Calculated properties

At the PBE+D3 level, α-B (at 2.5 GPa) shows an atomic volume of 7.1 Å³/atom. Experiment gives B (R-3m) at ambient pressure a volume of 7.32 Å³/atom (diffraction). At the PET-OMAD-S (machine-learned potential) level, cubic Pb3ScSe4 (Pm-3m) shows an atomic volume of 26.4 Å³/atom. At the GGA-PBE level, fluorite CaF2 shows an atomic volume of 13.9 Å³/atom. In experiments on it, the volume is 13.59 Å³/atom (298 K, diffraction). According to revPBE+D3(BJ), tetragonal CsAuI3 perovskite (I4/mmm) has an atomic volume of 41.6 Å³/atom. As measured, it has a volume of 41.49 Å³/atom (297 K, diffraction). At the GGA-PBEsol level, zinc-blende CdSe (F-43m) shows an atomic volume of 28.2 Å³/atom. When CdSe (P63mc) is measured, the volume is 28.05 Å³/atom (diffraction). At the GGA-PBEsol level, zinc-blende GaAs (F-43m) shows an atomic volume of 22.7 Å³/atom. As measured, it has a volume of 22.59 Å³/atom (diffraction). At the r2SCAN meta-GGA level, cubic Ti (Fm-3m) shows an atomic volume of 17.4 Å³/atom. In the lab, Ti (P63/mmc) shows a volume of 17.66 Å³/atom (diffraction). According to MACE-MPA-0 (machine-learned potential), cubic NaO4Cl (F-43m) has an atomic volume of 16.4 Å³/atom. Measurements on it find a volume of 15.88 Å³/atom (diffraction). At the GGA-PBE level, rock salt OSr (Fm-3m) shows an atomic volume of 17.6 Å³/atom. In the lab, OSr (Fm-3m) shows a volume of 14.99 Å³/atom (diffraction). At the r2SCAN meta-GGA level, rock salt InTe shows an atomic volume of 30.2 Å³/atom. Experimentally, it has a volume of 29.22 Å³/atom (diffraction). At the r2SCAN meta-GGA level, hcp Y (P63/mmc) shows an atomic volume of 33.5 Å³/atom. As measured, Y (P63/mmc) has a volume of 33.18 Å³/atom (diffraction). According to GGA-PBE, rock salt CNb (Fm-3m) (+3% biaxial strain in the (001) plane) has an atomic volume of 11.8 Å³/atom. Measurements on unstrained CNb (Fm-3m) find a volume of 11.16 Å³/atom (diffraction).